First-principles data

Compound & Space group & System & Theory & Remark & Result & experiment \\
\hline
MgCu$_{2}$ Laves phase & - & biaxial ε$_{∥}$ = -2.25%, (111) plane & EAM (force field) & - & energy relative to the unstrained cell 8.671 meV/atom; mean in-plane stress, positive in tension -4.210 GPa & - \\
CoCu & P63/mmc & +0.5% biaxial strain in the (0001) plane & PBEsol & - & volume 11.0 Å³/atom & - \\
PtNi3Si4 & P21 & +4.5% uniaxial strain along [001] & PBE & - & volume 13.2 Å³/atom & - \\
monoclinic TiTaPt$_{2}$Si$_{4}$ & P2/m & - & PET-OMat-S (machine-learned potential) & - & lowest optical phonon at the zone centre (negative if imaginary) 70.29 cm⁻¹ & - \\
rocksalt lanthanum arsenide & - & - & PBEsol & without LO-TO splitting & highest zone-center phonon 130 cm-1 & - \\
rhombohedral CaCo$_{2}$C$_{2}$O$_{7}$ & R32 & - & PBE+U & - & formation energy -1.93 eV/atom & - \\
GeHgMg$_{2}$O$_{4}$ & R3m, #160 & - & LDA & - & calculated band gap 0.00 eV & - \\
tetragonal ordered Sn$_{0.25}$Si$_{0.75}$ & P$\bar{4}$m2 & - & PBE & - & lowest optical phonon at the zone centre (negative if imaginary) 97.54 cm⁻¹ & - \\
ReW$_2$TaS$_8$ & Pmm2 & - & r2SCAN+rVV10 & - & density of states within about 0.4 eV of the Fermi level 0.329 states/eV per atom & - \\
monoclinic ordered Si$_{2.5}$Ge$_{0.5}$C$_{2}$ & Cm & under +6.75% shear between [100] and [010] & GFN1-xTB (tight binding) & - & energy relative to the unstrained cell 13.86 meV/atom; shear stress 4.927 GPa & - \\
cubic NaBiNb$_{2}$O$_{6}$ & Fm$\bar{3}$m & - & LAK & - & density of states within about 0.2 eV of the Fermi level 0.354 states/eV per atom & - \\
rhombohedral RbAuC$_{2}$N$_{2}$ & R$\bar{3}$ & biaxial ε$_{∥}$ = -0.8%, (0001) plane & revPBE & - & energy relative to the unstrained cell 0.088 meV/atom; mean in-plane stress, positive in tension -0.067 GPa & - \\
AlB2-type niobium diboride & - & biaxial ε$_{∥}$ = +1.2%, (0001) plane & vdW-DF-cx & - & density of states within about 0.2 eV of the Fermi level 0.325 states/eV per atom; mean Fermi velocity 8.293 10⁵ m/s & - \\
TaWNbP3 & Cm & - & PBEsol & - & calculated band gap 0.00 eV & - \\
trigonal niobium disulphide & P$\bar{3}$m1 & - & r2SCAN & - & density of states within about 0.2 eV of the Fermi level 0.532 states/eV per atom; mean Fermi velocity 4.907 10⁵ m/s & - \\
cubic perovskite cesium tin tribromide & - & biaxial ε$_{∥}$ = -1.2%, (111) plane & PBEsol & - & lattice constant a 5.738 Å; density 4.321 g/cm³; mean distance to the nearest neighbour 3.099 Å; shortest distance from Br to its first shell of neighbours 2.869 Å; longest distance from Br to its first shell of neighbours 2.869 Å; strain normal to the (111) plane 1.597 % & unstrained CsSnBr3 (cubic perovskite, Pm-3m): a = 5.803 Å (300 K, powder XRD) \\
wurtzite boron phosphide & - & 7.5 GPa & PET-MAD-S 1.6 (machine-learned potential) & without LO-TO splitting & highest zone-center phonon 848 cm-1 & BP (zinc blende, F-43m) at ambient pressure: highest zone-centre phonon 794 cm⁻¹ (300 K, Raman scattering) \\
trigonal Co$_{3}$Ta$_{2}$Si$_{4}$ & P$\bar{3}$m1 & - & PBEsol & - & calculated band gap 0.00 eV & - \\
tetragonal Sr$_{6}$CN$_{2}$Te & P4/mmm & - & SevenNet-0 (machine-learned potential) & - & bulk modulus 41 GPa & - \\
tetragonal LaMn$_{9}$Si$_{4}$ & I4/mcm & - & PBE & - & lattice constant a 7.889 Å; lattice constant c 11.69 Å & - \\
tetragonal ZrNbN$_{2}$ & P4/mmm & biaxial ε$_{∥}$ = -3.6%, (110) plane & SevenNet-l3i5 (machine-learned potential) & - & lowest optical phonon at the zone centre (negative if imaginary) 92.26 cm⁻¹ & - \\
BaZrAl8 & C2/m & - & PET-OMat-S (machine-learned potential) & - & volume 21.0 Å³/atom & - \\
Ba2LaNbO6 & C2/m & -2.4% biaxial strain in the (010) plane, other dimensions held & r2SCAN & - & mean distance to the nearest neighbour 2.141 Å; shortest distance from La to its first shell of neighbours 2.332 Å; longest distance from La to its first shell of neighbours 2.355 Å & - \\
tetragonal ScTaPd$_{6}$ & P4/mmm & +3% strain applied along the [001] axis & PW91 & doubtful & density of states within about 0.2 eV of the Fermi level 0.236 states/eV per atom & - \\
tetragonal ordered InSb$_{0.5}$As$_{0.5}$ & P$\bar{4}$m2 & - & r2SCAN0 & doubtful: the run may have ended in a false, metastable or unconverged electronic or spin state & calculated band gap 0.35 eV & InSb0.5As0.5 (alloy, zinc blende, F-43m): band gap 0.11 eV (film, 5 K, magneto-infrared transmission) \\
cubic lithium bismuthide & - & -1.5% strain applied along the [111] axis & PET-OMat-S (machine-learned potential) & - & volume 18.7 Å³/atom & - \\
rhombohedral Sr$_{2}$CaGa$_{3}$Sn$_{3}$H$_{3}$ & R3 & - & PBE & - & hole mass (harmonic mean over directions) 0.054 m_e & - \\
AgCu7O4 & C2/m & +3% biaxial strain in the (001) plane & PET-OMat-S (machine-learned potential) & - & volume 13.9 Å³/atom & - \\
orthorhombic In$_{2}$AlP$_{2}$Sb & Imm2 & - & revPBE & - & lowest optical phonon at the zone centre (negative if imaginary) 51.98 cm⁻¹ & - \\
rhombohedral TaNbCSi & R3m & - & PET-OMAD-S (machine-learned potential) & - & volume 13.8 Å³/atom & - \\
trigonal Ga$_{6}$P$_{5}$As & P3m1 & biaxial ε$_{∥}$ = +1%, (0001) plane & PET-OMAD-S (machine-learned potential) & - & energy relative to the unstrained cell 2.219 meV/atom; mean in-plane stress, positive in tension 1.718 GPa & - \\
rhombohedral InAlZnO$_{4}$ & R3m & - & r2SCAN+rVV10 & - & electron effective mass 0.28 m_e & - \\